Simulation summary

When titanium gallium oxide (Ti6Ga2O) (Fm-3m) is calculated with TPSSh (remark: doubtful), the theoretical energy band gap is 0.4 eV. When yttrium manganese ruthenium germanide (YMnRuGe2) (F222) is calculated with HSE12, the theoretical energy band gap is 0.0 eV. When Ba2NF (R-3m) (at 4 GPa) is calculated with GW (G₀W₀@PBE), the theoretical energy band gap is 1.7 eV. We ran HSE06 hybrid DFT on Zr2Si3 (Fdd2) and found that its theoretical energy band gap is 0.0 eV. When the Fr-Rb-Ag-Bi compound FrRb2Ag3Bi2 (R-3m) is calculated with HSE06 hybrid DFT, the theoretical energy band gap is 1.4 eV. When moncheite (PtTe2) (uniaxial [11-20] strain of +1%, laterally clamped) is calculated with HSE12+SOC, the theoretical energy band gap is 0.0 eV. Measurements on PtTe2 (1T monolayer, P-3m1) find a band gap of 0.51 eV (monolayer, film, scanning tunneling spectroscopy). When Cd2Hg2Se3Te (P3m1) is calculated with TASK, the theoretical energy band gap is 0.3 eV. We ran r2SCAN meta-GGA on fcc Ag (uniaxial [110] strain of -1%) and found that its theoretical energy band gap is 0.0 eV. Experiment gives unstrained Ag (Fm-3m) a band gap of 0 eV (a metal, no gap). We ran r²SCAN+D4 on Be4Se3O (P-43m) and found that its theoretical energy band gap is 2.1 eV. When delafossite CuFeO2 (R-3m) is calculated with r2SCAN meta-GGA, the theoretical energy band gap is 0.3 eV. Experimentally, it has a band gap of 1.5 eV (delafossite). When copper titanium telluride (Cu4TiTe4) (I-42m) is calculated with DSH, the theoretical energy band gap is 1.8 eV. We ran DD-RSH-CAM on RbTaOI4 (C2) and found that its theoretical energy band gap is 2.4 eV.